DFT results

FePt2Ni (Cmmm, No. 65), +1% (001) biaxial strain by EAM (force field) → volume 12.8 Å³ per atom
Ba6In2NF (Fm-3m, No. 225), -2.4% uniaxial strain parallel to [001] by DFT-PBEsol → volume 33.0 Å³ per atom
PtS2 (platinum disulphide) (P63mc, No. 186) by PBE+D3(BJ) → volume 18.5 Å³ per atom [experiment: PtS2 (P-3m1): volume 18.26 Å³/atom (diffraction)]
α-titanium (P63/mmc, No. 194), +1% (0001) biaxial strain by MACE-MPA-0 (machine-learned potential) → volume 17.5 Å³ per atom [experiment: unstrained Ti (P63/mmc): volume 17.66 Å³/atom (diffraction)]
fluorite-type lanthanum dihydride (Fm-3m, No. 225) by DFT (r2SCAN) → volume 15.2 Å³ per atom [experiment: volume 15.00 Å³/atom (diffraction)]
GaAlSe3 (R-3c, No. 167) by DFT-PBEsol → volume 21.5 Å³ per atom
Ga2AlSb3 (P3m1, No. 156) by DFT (LDA) → volume 28.0 Å³ per atom
InGa3As2Sb2 (P3m1, No. 156), +0.8% (0001) biaxial strain by DFT-PBE → volume 28.7 Å³ per atom
SnWO5 (Pmn21, No. 31) by RPBE → volume 15.1 Å³ per atom
RuNiSi2 (Pmn21, No. 31) by DFT (r2SCAN) → volume 12.7 Å³ per atom
Li4HgGeO4 (C2/m), at 3 GPa by DFT-PBE → volume 10.9 Å³ per atom
SnSiGe2 (P-4m2, No. 115), +3.6% uniaxial strain parallel to [001] by DFT (r2SCAN) → volume 25.2 Å³ per atom
cubic BaTiO3 (Pm-3m), +2% uniaxial strain along [111] by rigid-ion Morse (force field) → volume 13.0 Å³ per atom [experiment: unstrained BaTiO3 (Pm-3m): volume 13.14 Å³/atom (298 K, diffraction)]
Cd2STe (P4/mmm, No. 123) by PET-OMAD-S (machine-learned potential) → volume 23.6 Å³ per atom
high quartz (silicon(IV) oxide), +0.75% uniaxial strain parallel to [1-100] by DFT-PBEsol → volume 13.9 Å³ per atom [experiment: unstrained SiO2 (P6222): volume 13.23 Å³/atom (diffraction)]
bulk Janus 3R-MoSSe, -2% (0001) biaxial strain by PBE+D3(BJ) → volume 17.9 Å³ per atom
TaNbCo6 (P4/mmm, No. 123) by MACE-MPA-0 (machine-learned potential) → volume 12.2 Å³ per atom
ScBa2TaO6 (Pmm2) by SevenNet-l3i5 (machine-learned potential) → volume 14.5 Å³ per atom
NbW3S8 (Pmm2, No. 25), -0.5% (010) biaxial strain by GFN1-xTB (tight binding) → volume 16.8 Å³ per atom
tetragonal zirconium trialuminide by PET-MAD-S 1.6 (machine-learned potential) → volume 17.3 Å³ per atom [experiment: volume 17.26 Å³/atom (diffraction)]
HfZrN2 (P-6m2), -1.6% biaxial strain in the (0001) plane by DFT (LDA) → volume 11.1 Å³ per atom
cubic double perovskite Ba2BiTaO6, +1.5% uniaxial strain parallel to [001] by PET-MAD-S 1.6+D3(BJ) (machine-learned potential) → volume 15.9 Å³ per atom
VAg3 (Pm-3m, No. 221), +0.5% uniaxial strain parallel to [111] by MACE-MPA-0 (machine-learned potential) → volume 17.7 Å³ per atom
Mn (Fm-3m) by DFT-PBEsol → volume 10.3 Å³ per atom [experiment: Mn (I-43m): volume 12.20 Å³/atom (diffraction)]